First-principles data

* Ho-Au compound HoAu3 (Pmmn, #59): revTPSS volume 18.9 Å^3/atom; vs measured: volume 19.13 Å³/atom (diffraction)